{"compound": "trigonal ordered In0.75Ga0.25Se", "space_group": "P3m1", "system": "+3.6% shear strain between [1-100] and [0001]", "method": "HSE06@PBE", "computed minimum vertical band gap [eV]": 0.936}
{"compound": "tetragonal ordered In0.25Ga0.25Al0.5N", "space_group": "P-42m", "method": "r²SCAN", "computed energy band gap [eV]": 2.40}
{"compound": "B2 AlPt", "space_group": "Pm-3m", "method": "GGA-PBE", "DOS within ~0.2 eV of E_F [states/eV per atom]": 0.334, "⟨v_F⟩ [10⁵ m/s]": 10.11}
{"compound": "Li4CoCuIn2", "space_group": "R3m", "method": "GGA-PBEsol", "mean atomic volume [A^3/atom]": 14.7}
{"compound": "alpha-anhydrous magnesium sulfate", "system": "-2.25% uniaxial strain along [010], other dimensions held", "method": "PET-MAD-S 1.6 (machine-learned potential)", "E_strain [meV per atom]": 2.346, "uniaxial stress σ (positive in tension) [GPa]": -3.077}
{"compound": "monoclinic zirconium orthogermanate", "space_group": "C2/m", "method": "r²SCAN", "E_f [eV/atom]": -2.67}
{"compound": "TiSi3C4", "space_group": "P3m1", "method": "GGA-PBE", "computed energy band gap [eV]": 0.87}
{"compound": "trigonal SnCdCu2O4", "space_group": "P-3m1", "system": "-0.5% biaxial strain in the (10-10) plane", "method": "MACE-MPA-0 (machine-learned potential)", "E_strain [meV per atom]": 0.447, "average in-plane normal stress (+ tensile, − compressive) [GPa]": -0.959}
{"compound": "trigonal Ga3As2Sb", "space_group": "P3m1", "system": "on the lattice of In3As2Sb", "method": "GGA-PBE", "remark": "doubtful", "DOS within ~0.2 eV of E_F [states/eV per atom]": 0.089}
{"compound": "rhombohedral SbWAs3", "space_group": "R-3c", "method": "GGA-PBEsol", "DOS within ~0.2 eV of E_F [states/eV per atom]": 0.482}
{"compound": "Lu2FeAlO6", "space_group": "I4/m", "method": "TPSS", "remark": "not the ground state; doubtful: it includes the strain energy of another functional's geometry", "E_f [eV/atom]": -2.81}
{"compound": "tetragonal zinc indium telluride", "space_group": "I-4", "system": "at 3 GPa", "method": "PBE+D3(BJ)", "conduction-band effective mass [m_e]": 0.32}
{"compound": "W4Mo2Ir3Ag3", "space_group": "Pm", "system": "-2% biaxial strain in the (001) plane", "method": "r²SCAN", "length of lattice vector a [Å]": 4.845, "b-axis lattice constant [Å]": 4.418, "c-axis lattice parameter [Å]": 8.479, "calculated density [g/cm^3]": 16.72, "mean nearest-neighbour distance [Å]": 2.706, "shortest bond length from Ag to its first coordination sphere [Å]": 2.714}
{"compound": "SnGe4Si", "space_group": "P21", "method": "GGA-PBEsol", "mean atomic volume [A^3/atom]": 23.9}
{"compound": "orthorhombic PbTiBa2O6", "space_group": "Amm2", "system": "-4.5% uniaxial strain along [100]", "method": "r²SCAN+rVV10", "computed minimum vertical band gap [eV]": 2.247}
{"compound": "tetragonal VZnCoO4", "space_group": "P4122", "method": "PBE+U", "mean atomic volume [A^3/atom]": 10.9}
{"compound": "MnLi2Sn", "space_group": "Fm-3m", "method": "GGA-PBE", "total magnetic moment per atom [μB per atom]": 1.08}
{"compound": "hexagonal Pd6GeSi2", "space_group": "P-6", "system": "-1.5% biaxial strain in the (0001) plane", "method": "PBE+D2", "remark": "doubtful: the k-mesh, or the interpolation on it, may be too coarse", "DOS within ~0.2 eV of E_F [states/eV per atom]": 0.226}
{"compound": "trigonal CuCoBa2O6", "space_group": "P-3m1", "system": "-4.5% uniaxial strain along [0001], other dimensions held", "method": "CHGNet 0.3.0 (machine-learned potential)", "E_strain [meV per atom]": 11.07, "uniaxial stress σ (positive in tension) [GPa]": -6.194}
{"compound": "rhombohedral GaInZn3O6", "space_group": "R3m", "method": "DFT-LDA", "E_f [eV/atom]": -1.80}
{"compound": "Hf2Ag", "space_group": "I4/mmm", "method": "CHGNet 0.3.0 (machine-learned potential)", "remark": "doubtful: it relaxed to a cell whose proportions differ from the given one's by over 8%; without LO-TO splitting", "highest Γ-point phonon frequency [cm⁻¹]": 126}
{"compound": "trigonal NiPtSi3", "space_group": "P3m1", "method": "GGA-PBEsol", "DOS within ~0.2 eV of E_F [states/eV per atom]": 0.445, "direction-averaged Drude plasma frequency [eV]": 6.285, "unscreened plasma energy in the basal plane [eV]": 6.424, "c-axis Drude plasma frequency [eV]": 5.997, "product of resistivity and electron mean free path, averaged over directions [10⁻¹⁶ Ω m²]": 9.166, "in-plane ρλ product [10⁻¹⁶ Ω m²]": 8.877}
{"compound": "rhombohedral ZnMgNI", "space_group": "R3m", "system": "at 8 GPa", "method": "PBE+D3", "mean atomic volume [A^3/atom]": 15.6}
{"compound": "InGaAl3P5", "space_group": "Imm2", "system": "+2.4% biaxial strain in the (010) plane, other dimensions held", "method": "GGA-PBEsol", "conduction-band effective mass [m_e]": 0.37}
{"compound": "cubic OsLiGe2O6", "space_group": "Fm-3m", "method": "r²SCAN", "mean atomic volume [A^3/atom]": 11.1}
{"compound": "HfNiSi2", "space_group": "P4/mmm", "method": "GGA-PBEsol", "DOS within ~0.2 eV of E_F [states/eV per atom]": 0.464}
{"compound": "Ga2AlAs2Sb", "space_group": "Cm", "system": "-1.5% uniaxial strain along [001]", "method": "GGA-PBE", "E_strain [meV per atom]": 1.298, "uniaxial stress σ (positive in tension) [GPa]": -0.977}
{"compound": "low cristobalite (silicon(IV) oxide)", "system": "at 2.5 GPa", "method": "DFT-LDA", "conduction-band effective mass [m_e]": 0.49, "experimental value": "SiO2 (amorphous): electron mass = 0.5 m_e (film, tunnelling effective mass, thermally grown thin oxide, Fowler-Nordheim tunnelling)"}
{"compound": "monoclinic Sn2OF2", "space_group": "C2/m", "system": "-2.25% uniaxial strain along [001]", "method": "DFT-LDA", "remark": "doubtful", "harmonic mean of the directional hole effective masses [m_e]": 0.819}
{"compound": "rhombohedral SnHfO4", "space_group": "R-3m", "method": "SevenNet-0 (machine-learned potential)", "mean atomic volume [A^3/atom]": 11.2}
{"compound": "B2 ruthenium monoaluminide", "system": "-4.5% uniaxial strain along [001]", "method": "PET-OMAD-S (machine-learned potential)", "E_strain [meV per atom]": 18.19, "uniaxial stress σ (positive in tension) [GPa]": -10.46}
{"compound": "rock-salt tantalum(IV) carbide", "space_group": "Fm-3m", "method": "r²SCAN", "mean atomic volume [A^3/atom]": 11.2, "experimental value": "volume = 11.04 Å³/atom (diffraction)"}